Simulation summary

We ran PBEsol on rhombohedral potassium niobate and found that its bulk modulus is 135 GPa. When KNbO3 (Amm2) is measured, the bulk modulus is 142 GPa (high-pressure X-ray diffraction).

When Sc2Pt2Al in Immm is calculated with LDA, the density of states within about 0.2 eV of the Fermi level is 0.650 states/eV per atom.

When trigonal SnGe8Si3 in #156 is calculated with MS1 (remark: doubtful: it includes the strain energy of another functional's geometry), the formation energy is 0.08 eV per atom.

When tetragonal LaPtPb2Si in #107 (+2.4% uniaxial strain along [110], other dimensions held) is calculated with HSE06, the calculated band gap is 0.00 eV.

We ran r2SCAN on Cu3In2Sn3 in R-3m and found that its density is 7.766 g/cm³, its mean distance to the nearest neighbour is 2.857 Å, its lattice constant a is 6.790 Å, its lattice constant c is 12.47 Å and its mean distance from the Cu site to its 12 nearest neighbours is 3.126 Å.

When AgAlSe2 in P-4m2 (+3% biaxial strain in the (001) plane, other dimensions held) is calculated with WC, the calculated band gap is 0.48 eV. When unstrained AgAlSe2 (chalcopyrite, I-42d) is measured, the band gap is 2.55 eV.

When LaNi7O12 in Im-3 (at 3 GPa) is calculated with BEEF-vdW, the density of states within about 0.4 eV of the Fermi level is 0.583 states/eV per atom, the spin polarisation near the Fermi level is -25.49 % and the largest spin moment on one atom is 0.563 μB.

When rhombohedral KUF6 in #148 is calculated with N12, the shear modulus (Hill average) is 5.47 GPa, the Young's modulus (Hill average) is 13.98 GPa, the elastic constant C11 is 26.09 GPa, the elastic constant C12 is 12.45 GPa, the elastic constant C13 is 2.84 GPa and the elastic constant C33 is 14.08 GPa.

When a freestanding sheet of indium(III) chloride (InCl3) is calculated with HLE17 (remark: doubtful), the hole mass (harmonic mean over directions) is 3.376 m_e.

We ran SevenNet-l3i5 (machine-learned potential) on hexagonal hafnium nitride (HfN) in #189 (-3% biaxial strain in the (0001) plane) and found that its volume is 12.3 Å³ per atom. Experimentally, unstrained HfN (Fm-3m) has a volume of 11.53 Å³/atom (diffraction).

We ran MS0 on Ga4PBi3 in R3m (on the lattice of Ga4AsBi3) and found that its calculated band gap is 0.00 eV.

When rhombohedral Al7P4Sb3 in #146 (-3% biaxial strain in the (11-20) plane) is calculated with PBEsol, the hole mass (harmonic mean over directions) is 0.347 m_e, the energy relative to the unstrained cell is 18.98 meV/atom and the mean in-plane stress, positive in tension is -4.280 GPa.

When Mo2ReS3Se3 in Cm is calculated with r²SCAN+D3(BJ)+SOC (remark: doubtful: it includes the strain energy of another functional's geometry), the formation energy is -0.69 eV per atom.

We ran PBEsol on tetragonal Co2HfSi2 in #139 (+1% uniaxial strain along [110]) and found that its calculated band gap is 0.00 eV.

When orthorhombic HfTiV2N4 in #25 is calculated with AM05 (remark: doubtful: it includes the strain energy of another functional's geometry), the formation energy is -1.42 eV per atom.

When rhombohedral PtNi in #166 is calculated with LDA, the net magnetic moment is 0.46 μB per atom. Experiment gives PtNi (disordered, Fm-3m) a saturation moment per atom of 0.25 μB (disordered, vibrating sample magnetometer).

We ran HSE12s on orthorhombic TaVB4 in #51 and found that its calculated band gap is 0.00 eV.

When tetragonal KLaZrSnO6 in #82 (-2% biaxial strain in the (110) plane) is calculated with PBEsol (remark: doubtful), the mean electron effective mass is 0.79 electron masses.

We ran r²SCAN+D3(BJ) on monoclinic C6H6N2O4S in #9 (remark: doubtful) and found that its mean electron effective mass is 5.44 electron masses.

We ran PBEsol on monoclinic Ag2ZnSiO4 in #7 (+1.6% biaxial strain in the (001) plane) and found that its mean electron effective mass is 0.30 electron masses.

We ran optPBE-vdW on hexagonal Mn2Ge in #194 (+1.5% biaxial strain in the (0001) plane) and found that its density of states within about 0.2 eV of the Fermi level is 0.962 states/eV per atom, its spin polarisation near the Fermi level is -13.96 % and its largest spin moment on one atom is 2.273 μB.

We ran r2SCAN on D03 Cu3Al (+1.5% biaxial strain in the (110) plane) and found that its density of states within about 0.2 eV of the Fermi level is 0.257 states/eV per atom, its mean Fermi velocity is 12.21 10⁵ m/s, its energy relative to the unstrained cell is 4.783 meV/atom and its mean in-plane stress, positive in tension is 4.362 GPa.

We ran vdW-DF2 on trigonal ZnGeSb in #164 and found that its density of states within about 0.2 eV of the Fermi level is 0.240 states/eV per atom.

We ran HSE06 on orthorhombic Cs4Sr2Cl4IBr3 in #38 (remark: doubtful: it includes the strain energy of another functional's geometry) and found that its formation energy is -2.23 eV per atom.